Calculated properties

Ti₃NbH₈ (space group Pm3̄m) was studied in PET-OMAD-S (machine-learned potential), where its bulk modulus equals 142 GPa.
Within DFT-PBEsol, zincblende CdSe (-1.6% uniaxial strain along [001]) is found to have a bulk modulus of 53 GPa. When unstrained CdSe (P63mc) is measured, the bulk modulus is 53 GPa.
Within DFT-PBEsol, FeAg₃ (space group Pm3̄m) (remark: not the ground state) is found to have a bulk modulus of 123 GPa.
Within DFT-PBEsol, Ag₃Cu₃Sn₂ (space group P6̄m2) is found to have a bulk modulus of 111 GPa.
ordered Hf₀.₅Ti₀.₅N (space group P6̄m2) was studied in PET-OMAD-S (machine-learned potential), where its bulk modulus equals 243 GPa.
ordered Zn₀.₅Hg₀.₅Te (space group P4̄m2) was studied in DFT-PBEsol, where its bulk modulus equals 46 GPa.
wulfenite (PbMoO₄) was studied in PET-OMAD-S (machine-learned potential), where its bulk modulus equals 70 GPa. Measurements on it find a bulk modulus of 64 GPa (scheelite, single crystal, single-crystal x-ray diffraction up to 4 GPa).
ordered Ge₀.₂₅Si₀.₇₅ (space group P4̄m2) was studied in PET-OMAD-S (machine-learned potential), where its bulk modulus equals 82 GPa.
Within DFT-PBE, NiAs-type NiTe (space group P6₃/mmc) is found to have a bulk modulus of 101 GPa. In experiments on it, the bulk modulus is 103 GPa.
Within PET-OMAD-S (machine-learned potential), Sr2PI (space group R-3m) is found to have a bulk modulus of 29 GPa.
HfMoSi (space group P3m1) was studied in DFT (r2SCAN), where its bulk modulus equals 151 GPa.
Within DFT (LDA), Sc2AsP (space group P4/mmm) is found to have a bulk modulus of 104 GPa.
Within PET-OMAD-S (machine-learned potential), chalcopyrite CuAlSe₂ (space group I4̄2d) is found to have a bulk modulus of 70 GPa. Experiment gives it a bulk modulus of 84 GPa (chalcopyrite).
Within PET-OMAD-S (machine-learned potential), AlWCAs (space group P3m1) is found to have a bulk modulus of 146 GPa.
YScAlN₃ (space group P3m1) was studied in SevenNet-l3i5 (machine-learned potential), where its bulk modulus equals 180 GPa.
GaP (+1% biaxial strain in the (001) plane) was studied in DFT-PBEsol, where its bulk modulus equals 81 GPa. When unstrained GaP (zincblende, F-43m) is measured, the bulk modulus is 88.7 GPa.
GaBP₂ (space group R3m) (+2% biaxial strain in the (0001) plane) was studied in PBE+D3(BJ), where its bulk modulus equals 94 GPa.
Within DFT-PBEsol, Ni3CuIn2 (space group P-6m2) is found to have a bulk modulus of 128 GPa.
Within DFT-PBEsol, ScInAl2N4 (space group P4mm) is found to have a bulk modulus of 207 GPa.
zincblende CdS (space group F4̄3m) (-2.4% biaxial strain in the (001) plane) was studied in DFT-PBEsol, where its bulk modulus equals 65 GPa. In the lab, unstrained CdS (P63mc) shows a bulk modulus of 62 GPa.
ordered Zr₀.₇₅Ti₀.₂₅N (space group Pm3̄m) was studied in DFT-PBEsol, where its bulk modulus equals 272 GPa.
ScTaO4 (space group I-4m2) was studied in MACE-MPA-0 (machine-learned potential), where its bulk modulus equals 165 GPa.
ordered Rb₀.₇₅K₀.₂₅Cl (space group Pm3̄m) was studied in PET-OMAD-S (machine-learned potential), where its bulk modulus equals 17 GPa. In experiments on Rb0.75K0.25Cl (alloy, rock salt, Fm-3m), the bulk modulus is 16.49 GPa (single crystal, 300 K, adiabatic, resonance).
TiRuAl₂ (space group F4̄3m) was studied in DFT-PBEsol, where its bulk modulus equals 172 GPa.